ThSi (Pnma)
functional: r2SCAN+D4
lattice parameter a: 7.971 angstrom
lattice constant b: 4.109 angstrom
length of lattice vector c: 5.899 angstrom
observed: a = 7.88, b = 4.15, c = 5.89 Å (diffraction, on the paper's own axes)

orthorhombic Mn3B4 (Immm)
functional: MS2
lattice parameter a: 2.929 angstrom
lattice constant b: 2.988 angstrom
length of lattice vector c: 12.785 angstrom
observed: a = 2.96, b = 3.032, c = 12.86 Å (diffraction, on the paper's own axes)

KSb5S8 (Pc)
functional: revPBE+D3
lattice parameter a: 7.968 angstrom
lattice constant b: 19.098 angstrom
length of lattice vector c: 11.648 angstrom
β: 130.71 degrees

cubic GaNb4S8 (F-43m)
functional: HSEsol
lattice parameter a: 9.893 angstrom
observed: a = 10.02 Å (X-ray diffraction)

monoclinic KCu3S2 (C2/m)
functional: r2SCAN0
lattice parameter a: 14.735 angstrom
lattice constant b: 3.915 angstrom
length of lattice vector c: 8.179 angstrom
β: 113.45 degrees
observed: a = 14.773, b = 3.946, c = 8.182 Å (single crystal, X-ray diffraction, on the paper's own axes)

Cs-I
functional: HSEsol
lattice parameter a: 6.127 angstrom
observed: a = 6.13 Å (bcc, 263 K)

alpha-Fe2O3 (R-3c)
functional: B3LYP
lattice parameter a: 5.061 angstrom
length of lattice vector c: 13.902 angstrom
observed: a = 5.035, c = 13.72 Å (corundum)

monoclinic BeAl6O10 (P2_1/c)
functional: vdW-DF2
lattice parameter a: 9.100 angstrom
lattice constant b: 14.109 angstrom
length of lattice vector c: 9.744 angstrom
β: 90.01 degrees

tetragonal LiBa4Ga5Se12 (P-42_1c)
functional: DFT-r2SCAN
lattice parameter a: 13.717 angstrom
length of lattice vector c: 6.561 angstrom
observed: a = 13.591, c = 6.515 Å (93 K, diffraction)

orthorhombic TiOBr (Pmmn)
functional: rev-vdW-DF2
lattice parameter a: 3.363 angstrom
lattice constant b: 4.020 angstrom
length of lattice vector c: 7.965 angstrom
observed: a = 3.487, b = 3.787, c = 8.529 Å (diffraction, on the paper's own axes)

orthorhombic LaNiC2 (Amm2)
functional: DFT (LDA)
lattice parameter a: 3.929 angstrom
lattice constant b: 4.491 angstrom
length of lattice vector c: 5.972 angstrom
observed: a = 3.96, b = 4.564, c = 6.203 Å (orthorhombic Amm2, powder XRD, on the paper's own axes)

double perovskite Ba2NiWO6
functional: rVV10
lattice parameter a: 8.153 angstrom
observed: a = 8.075 Å (polycrystal, powder X-ray diffraction)

orthorhombic Li2Mo2O5(SeO3)2 (Pmn2_1)
functional: rev-vdW-DF2
lattice parameter a: 8.301 angstrom
lattice constant b: 16.703 angstrom
length of lattice vector c: 19.266 angstrom

trigonal Rb3Sb2Br9 (P-3m1)
functional: LAK
lattice parameter a: 7.833 angstrom
length of lattice vector c: 9.770 angstrom
observed: a = 7.939, c = 9.718 Å (diffraction)

FeB-type HfSi (Pnma)
functional: r2SCAN0
lattice parameter a: 6.860 angstrom
lattice constant b: 3.762 angstrom
length of lattice vector c: 5.217 angstrom
observed: a = 6.889, b = 3.772, c = 5.223 Å (diffraction, on the paper's own axes)

Ag2Mo2O7 (P-1)
functional: BLYP
remark: it relaxed far from the starting structure
lattice parameter a: 6.152 angstrom
lattice constant b: 8.248 angstrom
length of lattice vector c: 7.798 angstrom
unit-cell parameter α: 115.42 degrees
β: 91.13 degrees
unit cell angle ∠(a, b): 101.52 degrees
observed: a = 6.097, b = 7.507, c = 7.678 Å (295 K, powder XRD, on the paper's own axes)

orthorhombic K2CuNbS4 (Fddd)
functional: DFT-PBE
lattice parameter a: 5.575 angstrom
lattice constant b: 13.413 angstrom
observed: a = 5.585, b = 13.132, c = 23.126 Å (diffraction, on the paper's own axes)

MoPt2-type VPt2 (Immm)
functional: r2SCAN-L
lattice parameter a: 2.746 angstrom
lattice constant b: 3.802 angstrom
length of lattice vector c: 8.451 angstrom
observed: a = 2.73, b = 3.8, c = 8.323 Å (diffraction, on the paper's own axes)

orthorhombic Bi6Cu3S10I (Pnma)
functional: DFT-r2SCAN
lattice parameter a: 17.615 angstrom
lattice constant b: 4.001 angstrom
length of lattice vector c: 27.487 angstrom
observed: a = 17.476, b = 4.008, c = 27.391 Å (296 K, diffraction, on the paper's own axes)

B19 TiPt
functional: PBE0
lattice parameter a: 4.587 angstrom
lattice constant b: 2.759 angstrom
length of lattice vector c: 4.853 angstrom
observed: a = 4.592, b = 2.761, c = 4.838 Å (powder, on the paper's own axes)

orthorhombic CsBi3Se5 (Pnma)
functional: DFT-r2SCAN
lattice parameter a: 22.979 angstrom
lattice constant b: 4.183 angstrom
length of lattice vector c: 12.488 angstrom
observed: a = 22.74, b = 4.171, c = 12.472 Å (293 K, diffraction, on the paper's own axes)

sulvanite Cu3VS4 (P-43m)
functional: PBE0
lattice parameter a: 5.452 angstrom
observed: a = 5.38 Å (H2_4, diffraction)

cubic Fe3Si (Fm-3m)
functional: vdW-DF-cx
lattice parameter a: 5.547 angstrom
observed: a = 5.653 Å (D0_3)

orthorhombic MoI2 (Cmce)
functional: DFT-r2SCAN
lattice parameter a: 16.677 angstrom
observed: a = 15.803, b = 12.562, c = 12.562 Å (diffraction, on the paper's own axes)